Computed values

With GGA-PBE, we obtain for the platinum cobalt selenide PtCoSe2 in R-3m a softest optical mode frequency at q = 0 (negative if unstable) of 77.05 cm^-1.
Calculations on FeCo intermetallic in Pm-3m (cell parameters taken from TiCo) with SCAN yield a largest local magnetic moment (spin contribution) of 3.150 Bohr magnetons. In the lab, unstrained FeCo (Pm-3m) shows an ordered moment of 2.9 μB (for Fe).
With r²SCAN, we obtain for InSc2BN4 in Cm (+0.75% biaxial strain in the (010) plane) (remark: doubtful) a directional harmonic mean hole mass ⟨1/mh*⟩⁻¹ of 1.168 m0.
Calculations on AlPO4 in I-4 with r2SCAN+D4 yield a mean clamped-ion dielectric constant of 2.093, an orientationally averaged refractive index in the long-wavelength limit of 1.447 and a Δn (ne − no) of 0.003. Experimentally, AlPO4 (P3221) has an electronic permittivity of 2.32 (in the basal plane, optical value quoted from Weber's handbook). Experimentally, AlPO4 (berlinite, P3121) has a refractive index of 1.524 (at 589 nm).